According to r2SCAN+rVV10, the (001) surface of Pb3SnTe4 [P4/mmm] has a semi-local DFT ionization potential (IP) of 4.31 eV and a semilocal electron affinity χ = E$_{vac}$ − E$_{C}$ of 3.80 eV.
According to r2SCAN+rVV10, the (0 1 0) face of TiSnO$_{4}$ [Cmmm] (atoms: as cut) has a semi-local DFT ionization potential (IP) of 7.48 eV and a semilocal electron affinity χ = E$_{vac}$ − E$_{C}$ of 5.25 eV.
In the lab, the (111) surface of In2O3 (Ia-3) shows an electron affinity of 4.18 eV ((111) face, 300 K, photoemission). In the lab, In2O3 (Ia-3) shows an ionisation energy of 8.15 eV. At the r2SCAN+rVV10 level, the (1 1 1) face of bixbyite indium sesquioxide shows a semi-local DFT ionization potential (IP) of 6.94 eV and a semilocal electron affinity χ = E$_{vac}$ − E$_{C}$ of 5.29 eV.
According to r2SCAN+rVV10, the (010) surface of Zn2BeTe3 [Cc] (against: water) has a semi-local DFT ionization potential (IP) of 5.39 eV and a semilocal electron affinity χ = E$_{vac}$ − E$_{C}$ of 3.04 eV.
According to r2SCAN meta-GGA, the (1 0 0) face of ordered Mg$_{0.8}$Hg$_{0.2}$S [Cmc2$_{1}$] has a semi-local DFT ionization potential (IP) of 6.58 eV and a semilocal electron affinity χ = E$_{vac}$ − E$_{C}$ of 3.80 eV.
According to r2SCAN meta-GGA, the (0 0 1) face of Ba$_{3}$Lu$_{2}$O$_{6}$ [I4/mmm] has a semi-local DFT ionization potential (IP) of 4.31 eV and a semilocal electron affinity χ = E$_{vac}$ − E$_{C}$ of 1.55 eV.
At the r2SCAN+rVV10 level, the (010) surface of ZnAl2GeN4 [Pmn21] (remark: about 0.6 eV less on a face of like energy) shows a semi-local DFT ionization potential (IP) of 6.44 eV and a semilocal electron affinity χ = E$_{vac}$ − E$_{C}$ of 2.90 eV.
According to r2SCAN+rVV10, the (001) surface of CaTb2Se4 [Pnma] (remark: 4f levels left out) has a semi-local DFT ionization potential (IP) of 5.65 eV and a semilocal electron affinity χ = E$_{vac}$ − E$_{C}$ of 4.20 eV.
At the r2SCAN+rVV10 level, the (1 1 0) face of ordered Mg$_{0.75}$Zn$_{0.25}$Te [I$\bar{4}$2m] shows a semi-local DFT ionization potential (IP) of 5.95 eV and a semilocal electron affinity χ = E$_{vac}$ − E$_{C}$ of 3.27 eV.
At the r2SCAN meta-GGA level, the (1 0 1) face of CuAlTeSe [I2$_{1}$2$_{1}$2$_{1}$] (remark: from the mean of two faces 0.4 eV apart) shows a semi-local DFT ionization potential (IP) of 5.25 eV and a semilocal electron affinity χ = E$_{vac}$ − E$_{C}$ of 4.01 eV.
According to r2SCAN meta-GGA, the (100) surface of CaCuSeF [P4/nmm] has a semi-local DFT ionization potential (IP) of 3.88 eV and a semilocal electron affinity χ = E$_{vac}$ − E$_{C}$ of 2.05 eV.
At the r2SCAN+rVV10 level, the (1 0 0) face of CsMg$_{4}$P$_{3}$ [P4/mmm] (against: water) shows a semi-local DFT ionization potential (IP) of 5.13 eV and a semilocal electron affinity χ = E$_{vac}$ − E$_{C}$ of 3.44 eV.
At the r2SCAN+rVV10 level, the (1 1 0) face of magnesium thioindate [P4$_{1}$22] (remark: about 0.7 eV less on a face of like energy) shows a semi-local DFT ionization potential (IP) of 6.82 eV and a semilocal electron affinity χ = E$_{vac}$ − E$_{C}$ of 5.20 eV.
At the r2SCAN+rVV10 level, the (21-310) surface of LiGe3AsTe5 [R3m] (atoms: as cut) shows a semi-local DFT ionization potential (IP) of 4.80 eV and a semilocal electron affinity χ = E$_{vac}$ − E$_{C}$ of 4.16 eV.
According to r2SCAN+rVV10, the (11$\bar{2}$0) face of lithium niobite [P6$_{3}$/mmc] (atoms: as cut, against: water) has a semi-local DFT ionization potential (IP) of 3.42 eV and a semilocal electron affinity χ = E$_{vac}$ − E$_{C}$ of 1.57 eV.
At the r2SCAN+rVV10 level, the (1 1 1) face of elpasolite cesium sodium scandium chloride (atoms: as cut, against: water) shows a semi-local DFT ionization potential (IP) of 5.47 eV, a semilocal electron affinity χ = E$_{vac}$ − E$_{C}$ of 1.07 eV, a band-edge margin for H₂ production at pH 7 with no hybrid-functional correction of 2.96 eV, an OER driving force of valence-band holes at pH 7 without hybrid-functional correction of 0.21 eV and a minimum band-edge margin for straddling the water redox potentials at neutral pH at the semi-local level of 0.21 eV.
According to r2SCAN+rVV10, the (1 0 0) face of yttrium oxytelluride [I4/mmm] (atoms: as cut) has a semi-local DFT ionization potential (IP) of 4.48 eV and a semilocal electron affinity χ = E$_{vac}$ − E$_{C}$ of 3.05 eV.
At the r2SCAN meta-GGA level, the (1 1 2) face of CuAu-ordered GaAs$_{0.5}$P$_{0.5}$ [P$\bar{4}$m2] (against: water) shows a semi-local DFT ionization potential (IP) of 5.28 eV and a semilocal electron affinity χ = E$_{vac}$ − E$_{C}$ of 3.77 eV.
According to r2SCAN meta-GGA, the (1 1 1) face of Sr$_{2}$ZrO$_{4}$ [Pbam] (atoms: as cut) has a semi-local DFT ionization potential (IP) of 5.69 eV and a semilocal electron affinity χ = E$_{vac}$ − E$_{C}$ of 1.62 eV.
According to r2SCAN+rVV10, the (1 0 0) face of Ba$_{2}$SmInSe$_{5}$ [Cmc2$_{1}$] (against: water) (remark: 4f levels left out) has a semi-local DFT ionization potential (IP) of 5.04 eV and a semilocal electron affinity χ = E$_{vac}$ − E$_{C}$ of 3.52 eV.
According to r2SCAN+rVV10, the (1 1 0) face of KNa$_{3}$WO$_{5}$ [C2/m] has a semi-local DFT ionization potential (IP) of 5.46 eV and a semilocal electron affinity χ = E$_{vac}$ − E$_{C}$ of 1.21 eV.
At the r2SCAN+rVV10 level, the (1 1 0) face of Zn$_{3}$BeTe$_{4}$ [P$\bar{4}$3m] shows a semi-local DFT ionization potential (IP) of 5.40 eV and a semilocal electron affinity χ = E$_{vac}$ − E$_{C}$ of 3.12 eV.
At the r2SCAN meta-GGA level, the (10-11) surface of Sr6La2Al5Ta3O24 [R-3m] (remark: from the mean of two faces 1.7 eV apart) shows a semi-local DFT ionization potential (IP) of 4.96 eV and a semilocal electron affinity χ = E$_{vac}$ − E$_{C}$ of 1.00 eV.
At the r2SCAN+rVV10 level, the (1 0 $\bar{1}$) face of NaTl(SO$_{4}$)$_{2}$ [C2/m] (atoms: as cut) shows a semi-local DFT ionization potential (IP) of 7.95 eV and a semilocal electron affinity χ = E$_{vac}$ − E$_{C}$ of 5.32 eV.